Calculated properties

- Sc20Zr7N26 [R3m], wavelength: 555, thickness: 200: PBEsol, for the best-conducting or the mean polarisation energy of the lowest plasmon for the best-conducting or the mean polarisation 1.85 eV
- Hg4As3P5 [P1]: r2SCAN+rVV10 density 6.77 g/cm³, energy above competing phases 35 meV/atom, cohesive energy 2.46 eV/atom
- Na2SbBr5 [C2]: r2SCAN electronic permittivity by r2SCAN 4.12
- ScHf4C6 [I4/mmm]: r2SCAN density 10.12 g/cm³, cohesive energy 7.59 eV/atom, states at Fermi level 0.208 per eV per atom
- MgGe2O5 [Pnma], temperature: 300: r2SCAN lattice thermal conductivity in its best direction at 300 K by the Boltzmann equation in r2SCAN 16.83 W/(m K), mean lattice thermal conductivity with one isotope of each element at 300 K by the Boltzmann equation in r2SCAN 7.63 W/(m K), share of the heat-carrying phonons' scattering that is by four-phonon collisions at 300 K by the Boltzmann equation in r2SCAN 9.4 %, free path beyond which half of the heat is carried at 300 K by the Boltzmann equation in r2SCAN 16.2 nm, lattice thermal conductivity along a at 300 K by the Boltzmann equation in r2SCAN 2.96 W/(m K), lattice thermal conductivity along b at 300 K by the Boltzmann equation in r2SCAN 16.83 W/(m K)
- Ti2TaMoC4 [P2/m]: PBEsol net magnetic moment 0.00 μB per atom
- HfTeSe [P3m1]: r2SCAN volume 29.6 Å³ per atom
- aluminum nitride, wavelength: 193, thickness: 2000, diameter: 80, bias: 5, gap: HSE06, bands: semilocal: a photodiode's simulation (drift-diffusion, with HSE06's gap and AMSET on r2SCAN's bands) photodiode bandwidth 15.12 GHz, quantum efficiency at 193 nm 100 %, bandwidth-efficiency product 15.12 GHz, saturation current density 1677.2 A/cm²
- LuCuZnAs2 [P3m1]: r2SCAN formation energy -0.75 eV per atom
- CsBa2Br5 [Cmcm]: HSE06 volume 46.6 Å³ per atom [expt.: CsBa2Br5 (P21/c): volume = 37.36 Å³/atom (diffraction)]
- Y2TeI2 [R-3m]: r2SCAN, from the optical spectrum plasma energy of the free electrons 3.10 eV
- Cs2TiTe3 [Cmcm], temperature: 600, bands: hse06, doping: 21: Boltzmann transport at a constant relaxation time (r2SCAN's bands fitted to HSE06's, with spin-orbit coupling) Seebeck coefficient with 10²¹ holes per cm³ at 600 K from the bands alone 80 μV/K, conductivity mass with 10²¹ holes per cm³ at 600 K 0.72 mₑ, complexity factor with 10²¹ holes per cm³ at 600 K 2.7, peak power factor with holes at 600 K for 10 fs 39.4 μW/(cm K²), peak power factor with holes at 600 K for 10 fs along the best axis 118.7 μW/(cm K²), ratio of the best axis's peak power factor with holes at 600 K to the worst axis's at that doping 780.8
- Ba2InNbO6 [Fm-3m]: r2SCAN bulk modulus 157 GPa
- Ca3La7Ce3N13 [R3], (31-42) surface: r2SCAN surface energy 0.74 J/m²
- AgHgZn [I4mm]: r2SCAN+rVV10 spin polarisation of the current, negative for the minority spin 0.00 %, root-mean-square Fermi velocity 14.11 10⁵ m/s, lowest plasma frequency of any direction 6.98 eV, resistivity times mean free path 10.9 10⁻¹⁶ Ω m², resistivity times mean free path, along the best axis 9.8 10⁻¹⁶ Ω m², resistivity times mean free path, along the worst axis 14.1 10⁻¹⁶ Ω m²
- Cu7S3Cl4 [I-4m2]: r2SCAN, for the best-conducting or the mean polarisation energy of the lowest plasmon for the best-conducting or the mean polarisation 1.87 eV
- Nb2H3 [Fdd2]: r2SCAN density 7.14 g/cm³, energy above competing phases 92 meV/atom, cohesive energy 4.15 eV/atom, states at Fermi level 0.37 per eV per atom
- BiGeSbO5 [Cc]: r2SCAN+rVV10 shear modulus 35 GPa, Young's modulus 93 GPa
- AlSnF5 [P2_12_12_1]: r2SCAN0 volume 13.5 Å³ per atom
- CsCuPSe3 [P2_1/c]: r2SCAN formation energy -0.65 eV per atom
- Sc3Se4 [C2/m]: r2SCAN+rVV10 plasma frequency along a 2.83 eV, plasma frequency along b 3.44 eV, plasma frequency along c 2.96 eV, highest plasma frequency of any direction 3.44 eV
- CuAsTe [C2/c], temperature: 600, bands: hse06, carriers: electrons, doping: 19: strained cells' stresses (r2SCAN+rVV10) longitudinal modulus, as AMSET was given it 57 GPa
- Sb4TeSe5 [P2_1/m]: r2SCAN+rVV10 shear modulus 14 GPa, Young's modulus 35 GPa
- Sc3PS2 [Immm]: r2SCAN shear modulus 67 GPa, Young's modulus 164 GPa
- Ta3Tc [P4/mmm]: r2SCAN net magnetic moment 0.00 μB per atom
- Li2SiS3 [Cmc2_1]: HSE06 theoretical least direct gap 4.36 eV
- Tm5AsS5 [C2/m]: r2SCAN spin polarisation of the current, negative for the minority spin 0.00 %, lowest plasma frequency of any direction 3.52 eV, highest plasma frequency of any direction 4.43 eV, resistivity times mean free path 23.7 10⁻¹⁶ Ω m², resistivity times mean free path, along the best axis 20.1 10⁻¹⁶ Ω m², resistivity times mean free path, along the worst axis 29.6 10⁻¹⁶ Ω m²
- LiTaI6(11-23) [R-3]: r2SCAN+rVV10 surface energy 0.21 J/m²
- CaBe2Zn9 [I41/amd]: isotropic Eliashberg theory in r2SCAN superconducting temperature by isotropic Eliashberg theory 0.0 K
- Tl3InSb2Te2Se4 [C2/m]: r2SCAN net magnetic moment 0.00 μB per atom
- La2Bi2O7 [Fd-3m]: r2SCAN volume 15.8 Å³ per atom
- Re6Ir [P6_3/m], no spin: r2SCAN volume 14.6 Å³ per atom